Computed values

Formula; Symmetry; System; expt.; Method; Remark; Result
HfC12; Fm-3m; -; -; GGA-PBEsol; -; electronic density of states near the Fermi level (within about 0.4 eV) 0.396 states/eV per atom
CaLaAuSSe2; Cmcm; -; -; r²SCAN; -; longest Au–X distance (X = first-shell neighbor) 2.604 Å
SnGeO₄; Cmmm, No. 65; -2.4% biaxial strain in the (100) plane; -; mBEEF; -; "mh* (harmonic average over directions) 1.351 m0; strain energy 25.77 meV atom⁻¹; avg. in-plane stress (+ = tension) -14.13 GPa"
Sb4S3; R-3m; -; -; BEEF-vdW; -; computed band gap 0.00 eV
lead sulfide; Cmcm, No. 63; at 2 GPa; -; RS-DDH; doubtful; extinction coefficient at 589 nm 0.546
SrSbAsO₆; P-31c, No. 163; -; -; HSE; -; computed band gap 5.02 eV
GeCl₂Br₂; C2/c, No. 15; at 4.5 GPa; -; DD-RSH-CAM; -; computed band gap 5.71 eV
CaFeSb2O6; R3; on the lattice of CaFeBi2O6; -; PBEsol+SOC; -; magnetic moment per atom 0.40 μB/atom
Ti₂Mo₂CN; Imm2, No. 44; -4.5% biaxial strain in the (100) plane, other dimensions held; -; GGA-PBEsol; -; computed band gap 0.00 eV
ZrMo2O8; C2/m; -0.8% uniaxial strain along [001]; unstrained ZrMo2O8 (C2/c): volume 13.00 Å³/atom (diffraction); rev-vdW-DF2; -; mean atomic volume 14.9 A^3/atom
LuAgMo₂O₈; P-3m1, No. 164; at 20 GPa; LuAgMo2O8 (scheelite-type, I41/a) at ambient pressure: band gap 3.08 eV; r²SCAN+SOC; -; computed band gap 2.57 eV
ScNi₂Cd; Fm-3m, No. 225; on the lattice of ScPd2Cd; -; r²SCAN; -; "electronic density of states near the Fermi level (within about 0.2 eV) 0.753 states/eV per atom; average electron speed at the Fermi level 4.081 10⁵ m/s; near-EF spin polarization -24.56 %; stiffness matrix element C11 52.26 GPa; stiffness matrix element C12 56.47 GPa; stiffness matrix element C44 43.89 GPa"
In₃S₄; P-43m, No. 215; -; In3S4 (Fd-3m): volume 22.02 Å³/atom (diffraction); HSE; -; mean atomic volume 28.2 A^3/atom
VS₂H; R3m, No. 160; +1% uniaxial strain along [1-100]; -; GW (G₀W₀@HSE06); -; computed minimum vertical band gap 3.018 eV
GaAlBSb₃; Cm, No. 8; -; -; HSE; -; computed band gap 0.63 eV
Bi₃SbSe₃; P2₁/m, No. 11; -; -; WC; doubtful: it includes the strain energy of another functional's geometry; formation energy from the elements -0.20 eV/atom